First-principles data

CaMgHg2Al2 (space group P-3m1) / TM / density of states within about 0.2 eV of the Fermi level 0.347 states/eV per atom
Rh2CuGe (space group Fm-3m) / r²SCAN / density of states within about 0.2 eV of the Fermi level 0.371 states/eV per atom / mean Fermi velocity 5.449 10⁵ m/s / shear modulus (Hill average) 78.29 GPa / Young's modulus (Hill average) 210.5 GPa / elastic constant C11 304.9 GPa / elastic constant C12 185.6 GPa
MAX-phase V2GaC / r²SCAN / density of states within about 0.2 eV of the Fermi level 0.564 states/eV per atom
V2Se3 (space group R-3) / PBEsol+SOC (remark: doubtful: the run may have ended in a false, metastable or unconverged electronic or spin state) / density of states within about 0.2 eV of the Fermi level 0.602 states/eV per atom / largest spin moment on one atom 1.602 μB
ErTiSi (space group P4/nmm) / WC / density of states within about 0.2 eV of the Fermi level 6.124 states/eV per atom / spin polarisation near the Fermi level -83.55 % / largest spin moment on one atom 2.522 μB [measured: ordered moment 8.4 μB (for Er, give or take 0.5, at 2 K, by neutron diffraction, on a powder)]
NbV5C4 (space group P4/m) / PBEsol / density of states within about 0.2 eV of the Fermi level 0.530 states/eV per atom
PbZnTe2 (space group P4/mmm) / r²SCAN / density of states within about 0.2 eV of the Fermi level 0.265 states/eV per atom / mean Fermi velocity 6.034 10⁵ m/s
Fe3PtO (space group Pm-3m), all spins aligned parallel / PBEsol / density of states within about 0.2 eV of the Fermi level 0.856 states/eV per atom / spin polarisation near the Fermi level -78.48 % / largest spin moment on one atom 2.475 μB
Cs2In2Bi2S (space group I4/mmm) / r²SCAN / density of states within about 0.2 eV of the Fermi level 0.447 states/eV per atom
Fe5Al3 (space group Cmmm), -0.75% uniaxial deformation along [001] / LDA / density of states within about 0.2 eV of the Fermi level 0.913 states/eV per atom / spin polarisation near the Fermi level -31.70 % / largest spin moment on one atom 1.933 μB / energy relative to the unstrained cell 0.622 meV/atom / uniaxial stress, positive in tension -2.616 GPa
RuNiPt5Al (space group Pmm2) / LDA / density of states within about 0.2 eV of the Fermi level 1.338 states/eV per atom
La5PSb4 (space group I4/mmm), +2.4% biaxial strain in the (001) plane / GAM / density of states within about 0.2 eV of the Fermi level 0.110 states/eV per atom / energy relative to the unstrained cell 9.545 meV/atom / mean in-plane stress, positive in tension 2.253 GPa
Au4In (space group Imma), at the lattice parameters of Pt4In / r²SCAN (remark: doubtful) / density of states within about 0.2 eV of the Fermi level 0.286 states/eV per atom
HfPtNi2Al4 (space group R3m) / HSE06 / density of states within about 0.2 eV of the Fermi level 0.402 states/eV per atom
CrSn2 (space group P6222) / HSE06 / density of states within about 0.2 eV of the Fermi level 0.422 states/eV per atom / spin polarisation near the Fermi level -12.59 % / largest spin moment on one atom 3.718 μB
Ta3MoN2 (space group P3m1), (0001) biaxial strain, ε∥ = +3%, ε⊥ = 0 / HSE06 / density of states within about 0.2 eV of the Fermi level 0.430 states/eV per atom / energy relative to the unstrained cell 39.96 meV/atom / mean in-plane stress, positive in tension 15.89 GPa
ScTi2Cr3 (space group P4/mmm) / PBEsol (remark: not the ground state) / density of states within about 0.2 eV of the Fermi level 1.433 states/eV per atom / spin polarisation near the Fermi level -28.71 % / largest spin moment on one atom 1.910 μB
YPd6Sb (space group P4/mmm), +1.2% uniaxial deformation along [001] / PBEsol / density of states within about 0.2 eV of the Fermi level 0.363 states/eV per atom / energy relative to the unstrained cell 0.957 meV/atom / uniaxial stress, positive in tension 1.601 GPa
Si5Ge3C2 (space group Cm), at 3 GPa / LDA / density of states within about 0.2 eV of the Fermi level 0.069 states/eV per atom
Hg4SiGe3 (space group Pmm2) / OFR2 / density of states within about 0.2 eV of the Fermi level 0.502 states/eV per atom
Ta3In2 (space group R-3m), P = 2 GPa / LDA / density of states within about 0.2 eV of the Fermi level 0.608 states/eV per atom
BaCdCu2P2 (space group P-3m1) / HSE03 / density of states within about 0.2 eV of the Fermi level 0.065 states/eV per atom
Nb4Al3 (space group I4/mmm), (001) in-plane biaxial strain of -1.5% / PBEsol / density of states within about 0.2 eV of the Fermi level 0.950 states/eV per atom / energy relative to the unstrained cell 6.687 meV/atom / mean in-plane stress, positive in tension -3.926 GPa
NiAgSn2 (space group P21/m), on the lattice of NiCuSn2 / HSE06 / density of states within about 0.2 eV of the Fermi level 0.271 states/eV per atom
NiAs-type aluminium arsenide (space group P63/mmc), +2% uniaxial deformation along [0001] / HSEsol+SOC / density of states within about 0.2 eV of the Fermi level 0.167 states/eV per atom / mean Fermi velocity 6.569 10⁵ m/s / uniaxial stress, positive in tension 2.853 GPa
Ag3Au3O4 (space group R-3m), +3.6% strain along [0001], no Poisson relaxation / r²SCAN / density of states within about 0.2 eV of the Fermi level 0.711 states/eV per atom / energy relative to the unstrained cell 3.750 meV/atom / uniaxial stress, positive in tension 2.221 GPa
NiSi2P3 (space group Imm2), +3% uniaxial strain along [001] / PBEsol / density of states within about 0.2 eV of the Fermi level 0.215 states/eV per atom / energy relative to the unstrained cell 5.622 meV/atom / uniaxial stress, positive in tension 3.730 GPa
NpMn2 (space group Fd-3m) / LDA (remark: doubtful) / density of states within about 0.2 eV of the Fermi level 2.365 states/eV per atom / largest spin moment on one atom 1.209 μB [measured: NpMn2 (cubic Laves phase (MgCu2 type), Fd-3m): ordered moment 0.3 μB (for Np, neutron diffraction or Mössbauer)]
NbRu8 (space group I4/mmm) / LDA / density of states within about 0.2 eV of the Fermi level 1.099 states/eV per atom
ZrNbSe4 (space group P2/m), -1.5% uniaxial deformation along [001] / v2-sregTM / density of states within about 0.2 eV of the Fermi level 0.440 states/eV per atom
MnCo2PdNi4 (space group P-4m2) / r²SCAN (remark: doubtful: the cell isn't fully relaxed) / density of states within about 0.2 eV of the Fermi level 0.843 states/eV per atom / spin polarisation near the Fermi level -67.21 % / largest spin moment on one atom 3.617 μB
tungsten dinitride (space group R-3m) / HSE03 / density of states within about 0.2 eV of the Fermi level 0.257 states/eV per atom / mean Fermi velocity 5.645 10⁵ m/s / shear modulus (Hill average) 68.56 GPa / Young's modulus (Hill average) 193.2 GPa / elastic constant C11 446.0 GPa / elastic constant C12 304.0 GPa